DFT results

orthorhombic Pb2CdAs2(100) surface in Cmc2_1, 4.5 Å film | PBE | ⟨d_NN⟩: 2.737 Å | slab thickness between the outermost nuclei: 3.896 Å | shortest nearest-neighbor distance: 2.626 Å
In2SeS in P3m1 | PET-OMat-S+D3(BJ) (machine-learned potential) | formation enthalpy: -0.54 eV atom⁻¹
trigonal Hf2Se3Te in P-3m1 | r2SCAN+rVV10 | D(E) averaged from about 0.4 eV below to about 0.4 eV above E_F: 0.140 states/eV per atom
Ru (ruthenium), (10-10) surface slab, about 12 Å thick, with Cu for the outermost Ru | r2SCAN | D(E) averaged from about 0.2 eV below to about 0.2 eV above E_F: 0.986 states/eV per atom
hexagonal WC in P-6m2, neutral C vacancy, 36-atom cell | SCAN (remark: doubtful) | D(E) averaged from about 0.4 eV below to about 0.4 eV above E_F: 0.183 states/eV per atom
wurtzite copper(I) chloride in P6_3mc | PET-OMat-S (machine-learned potential) | volume: 19.7 Å^3/atom [lab value: volume = 21.25 Å³/atom (diffraction)]
monoclinic Ti4Si3Ge in P2/m, Ge_Si^0 center (next to 2 Ge, 2 Si and 8 Ti), 32-atom cell | PBE | mean radial shift ⟨Δr⟩ of the defect's first neighbours (negative if inward): 0.031 Å | maximum atomic displacement in the host lattice: 0.092 Å
monoclinic HfZrO4 (HZO) in C2/m, free-standing 2D crystal, 2 layers | PBE+D3(BJ) | electron affinity χ: 3.45 eV